First-principles data

In experiments on unstrained SiC (3-layer polytype, F-43m), the highest zone-centre phonon is 795 cm⁻¹ (Raman). We ran r²SCAN on 2H-silicon carbide (+4.5% [11$\bar{2}$0]/[1$\bar{1}$00] shear strain) (remark: without LO-TO splitting) and found that its highest phonon wavenumber at q = 0 (without LO–TO splitting) is 848 cm^-1.
When LaAuSO2 (P21) (-2.4% biaxial strain in the (001) plane) is calculated with PBEsol (remark: without LO-TO splitting), the highest phonon wavenumber at q = 0 (without LO–TO splitting) is 575 cm^-1.
We ran HSE06 on TaTiSi (I4/mmm) (remark: without LO-TO splitting) and found that its highest phonon wavenumber at q = 0 (without LO–TO splitting) is 426 cm^-1.
We ran r²SCAN on AgIn$_{2}$AsS$_{2}$ (I$\bar{4}$m2, No. 119) (at 4 gigapascals) (remark: without LO-TO splitting) and found that its highest phonon wavenumber at q = 0 (without LO–TO splitting) is 317 cm^-1.
We ran PBEsol on stannite Cu$_{2}$ZnSiTe$_{4}$ ((100) plane strained biaxially by +1.2%) (remark: without LO-TO splitting) and found that its highest phonon wavenumber at q = 0 (without LO–TO splitting) is 341 cm^-1.
We ran r²SCAN on Cs$_{3}$TaO$_{2}$S$_{2}$ (Imm2, No. 44) (at 1 gigapascals) (remark: without LO-TO splitting) and found that its highest phonon wavenumber at q = 0 (without LO–TO splitting) is 855 cm^-1.
When GaScIn$_{2}$N$_{4}$ (Cm, No. 8) is calculated with r²SCAN (remark: without LO-TO splitting), the highest phonon wavenumber at q = 0 (without LO–TO splitting) is 620 cm^-1.
When ZrPt$_{4}$Sn (F$\bar{4}$3m, No. 216) is calculated with LDA (remark: without LO-TO splitting), the highest phonon wavenumber at q = 0 (without LO–TO splitting) is 279 cm^-1.
We ran PBEsol on Li$_{2}$YRhO$_{4}$ (P2/m, No. 10) (remark: without LO-TO splitting) and found that its highest phonon wavenumber at q = 0 (without LO–TO splitting) is 538 cm^-1.
When Al$_{2}$NP (Pmn2$_{1}$, No. 31) (at 3 gigapascals) is calculated with r²SCAN (remark: without LO-TO splitting), the highest phonon wavenumber at q = 0 (without LO–TO splitting) is 656 cm^-1.
We ran r²SCAN on MgYPdRh (F$\bar{4}$3m, No. 216) (remark: without LO-TO splitting) and found that its highest phonon wavenumber at q = 0 (without LO–TO splitting) is 249 cm^-1.
When ZrWB4 (Immm) is calculated with HSE06 (remark: without LO-TO splitting), the highest phonon wavenumber at q = 0 (without LO–TO splitting) is 878 cm^-1.